Calculated properties

crystal, symmetry, case, observed, theory, remark, result
SiGeO4, F-43m, -, -, GW (G₀W₀@PBE), -, "theoretical direct gap Eg,dir 7.325 eV"
cubic barium titanate, -, -, "band gap 3.41 eV (thermal gap from high-temperature equilibrium conductivity (above 600 C), conductivity minimum vs PO2)", GW (G₀W₀@PBE), -, theoretical energy gap 2.92 eV
TeO2, P43212, +1.6% biaxial strain in the (001) plane, unstrained TeO2 (P41212): volume 14.66 Å³/atom (diffraction), PET-OMat-S (machine-learned potential), -, atomic volume 16.2 A^3/atom
Sn2ZrSTe4Se, -, 2D slab, -, GGA-PBEsol, -, average nearest-neighbour interatomic distance 2.736 angstrom; thickness excluding van der Waals radii 4.059 angstrom; unit-cell edge length a 3.786 angstrom; unit cell dimension b 20.98 angstrom; average Zr-site bond length (6 nearest neighbors) 2.799 angstrom
PbMn4O8, "C2/m, no. 12", -, -, r²SCAN, -, magnetization M 1.23 μB per atom
Co5Fe5V2Y, "Imm2, no. 44", -, -, GGA-PBE, -, unit-cell edge length a 4.642 angstrom; unit cell dimension b 8.383 angstrom; c lattice constant 8.407 angstrom
Ga3Te4, "Fd-3m, no. 227", -, -, GGA-PBEsol, -, ΔEf -0.15 eV atom⁻¹
LiNbO3-type lithium tantalate, -, -1.2% biaxial strain in the (0001) plane, "LiTaO3 (R3c): a = 5.155, c = 13.784 Å (undoped, melt Li/Ta 0.951, powder X-ray diffraction); unstrained LiTaO3 (R3c): density 7450 kg/m³ (single crystal, trigonal 3m)", GGA-PBE, -, unit-cell edge length a 5.131 angstrom; c lattice constant 14.03 angstrom; mass per unit volume 7.348 g/cm3; average nearest-neighbour interatomic distance 1.946 angstrom; minimum distance from Li to its nearest neighbors 2.029 angstrom; distance from Li to its farthest first-shell neighbor 2.296 angstrom
Ba3Si6N2O12, "P-3, no. 147", -2% uniaxial strain along [1-100], -, r²SCAN, -, atomic volume 13.7 A^3/atom
Hf3ZrS7Se, Cm, -, -, PET-OMat-S+D3(BJ) (machine-learned potential), -, bulk modulus 40 GPa
ordered Zr0.5Ti0.5Cu, "Cm, no. 8", +0.5% uniaxial strain along [001], -, GGA-PBEsol, -, distance from Ti to its farthest first-shell neighbor 3.225 angstrom; average strain perpendicular to the loading direction -0.518 %
In2Gd3As4, "Pnnm, no. 58", -, -, PBE+U, -, highest spin magnetic moment among all atomic sites 6.910 μB
2H-silver, -, -, volume 17.81 Å³/atom (diffraction), SCAN, -, atomic volume 17.1 A^3/atom
Al2Ni, "P-3m1, no. 164", -, -, SevenNet-0 (machine-learned potential), without LO-TO splitting, ω_max(Γ) 393 cm^-1
alpha-silver gallium oxide, "R-3m, no. 166", -, "AgGaO2 (Pna21): volume 13.59 Å³/atom (293 K, diffraction)", r²SCAN, -, atomic volume 12.0 A^3/atom
InBNAs, "R3m, no. 160", -, -, GGA-PBEsol, -, ΔEf -0.11 eV atom⁻¹
LaLuO3 (lanthanum lutetium oxide), "P3m1, no. 156", -, -, GGA-PBEsol, -, directionally averaged hole effective mass (harmonic mean) 1.148 m₀; Hill-averaged shear modulus GH 32.21 GPa; E_Hill 89.56 GPa; elastic stiffness constant C11 224.8 GPa; elastic stiffness constant C12 153.2 GPa
ScAgCs2Cl6, "Fm-3m, no. 225", -, -, GGA-PBEsol, -, atomic volume 27.5 A^3/atom
GeGa2Te4, "R-3m, no. 166", -1.5% uniaxial strain along [0001], -, r2SCAN+rVV10, -, density of states N(E) averaged over approximately EF ± 0.2 eV 0.372 states/eV per atom
MgGd3Co8, R3m, -, -, PBE+U, -, atomic volume 15.2 A^3/atom
K2TeOF4, "Cmcm, no. 63", at 3 GPa, -, r²SCAN, -, distance from Te to its farthest first-shell neighbor 1.789 angstrom; relative change in volume ΔV/V0 -8.966 %
Ru4Co, R-3m, -2.4% biaxial strain in the (0001) plane, -, GGA-PBE, -, magnetization M 0.26 μB per atom
MgCu2-type Pd2Ba, -, -, -, PET-OMat-S (machine-learned potential), -, Hill-averaged shear modulus GH 25.81 GPa; E_Hill 68.92 GPa; elastic stiffness constant C11 96.47 GPa; elastic stiffness constant C12 56.10 GPa; elastic stiffness constant C44 30.43 GPa; Poisson's ratio (Voigt–Reuss–Hill average) 0.335
ZnPdMn2, "P4/mmm, no. 123", -, -, GGA-PBEsol, -, magnetization M 0.00 μB per atom